Q: What does DFT-PBEsol give for zinc-blende indium(III) arsenide (-1.5% biaxial strain in the (001) plane)?
A: The average volume per atom is 27.9 Å^3/atom.
As measured, unstrained InAs (F-43m) has a volume of 27.79 Å³/atom (diffraction).

Task: estimate the DFT-PBEsol result for tetragonal ordered Cs0.5Li0.5CuBr3 in I-4m2, no. 119 (at 1.5 GPa).
Answer: average volume per atom 25.4 Å^3/atom

Task: estimate the DFT-PBE result for trigonal PdPtTe2 in P-3m1, no. 164.
Answer: average volume per atom 22.7 Å^3/atom

Q: What does DFT-PBEsol give for orthorhombic MoReS2Te2 in Imm2, no. 44 (+1% biaxial strain in the (010) plane)?
A: The average volume per atom is 21.6 Å^3/atom.

Task: estimate the rev-vdW-DF2 result for In2ClI in Amm2 (+0.75% uniaxial strain along [010]).
Answer: average volume per atom 33.8 Å^3/atom

Task: estimate the SevenNet-0+D3(BJ) (machine-learned potential) result for rhombohedral ordered YSc0.5In0.5N2 in R3m, no. 160.
Answer: average volume per atom 13.2 Å^3/atom

Task: estimate the DFT-r2SCAN result for orthorhombic CoNi3Si8 in Cmmm, no. 65.
Answer: average volume per atom 12.8 Å^3/atom

Task: estimate the PET-OMat-S (machine-learned potential) result for anatase-type zirconium oxide (at 3 GPa).
Answer: average volume per atom 14.3 Å^3/atom
In experiments on ZrO2 (P21/c) at ambient pressure, the volume is 11.88 Å³/atom (diffraction).

Q: What does PBE+D3(BJ) give for β-Bi2Pd (-3.6% uniaxial strain along [110])?
A: The average volume per atom is 23.9 Å^3/atom.
Experimentally, unstrained Bi2Pd (I4/mmm) has a volume of 24.46 Å³/atom (diffraction).

Task: estimate the rigid-ion Morse (force field) result for monoclinic O6Si2Sn in C2, no. 5.
Answer: average volume per atom 14.8 Å^3/atom

Task: estimate the DFT-PBE result for alpha-gallium(III) nitride (+4.5% biaxial strain in the (0001) plane).
Answer: average volume per atom 12.6 Å^3/atom
In the lab, unstrained GaN (P63mc) shows a volume of 11.52 Å³/atom (diffraction).

Q: What does PET-OMat-S (machine-learned potential) give for rhombohedral ordered Hf0.5Zr0.5W0.5Mo1.5 in R3m, no. 160 (-1.5% biaxial strain in the (0001) plane)?
A: The average volume per atom is 18.0 Å^3/atom.

Q: What does DFT-r2SCAN give for La2SSe2 in P-6m2?
A: The average volume per atom is 34.9 Å^3/atom.

Q: What does PET-OMat-S (machine-learned potential) give for MAX-phase CGeTi2 (-2.25% uniaxial strain along [0001])?
A: The average volume per atom is 13.3 Å^3/atom.

Q: What does DFT-PBE give for Mg2Cd2Se3Te in P3m1 (+1.2% biaxial strain in the (0001) plane)?
A: The average volume per atom is 30.5 Å^3/atom.

Q: What does PET-OMAD-S (machine-learned potential) give for trigonal GeSeSn2Te2 in P-3m1, no. 164?
A: The average volume per atom is 27.6 Å^3/atom.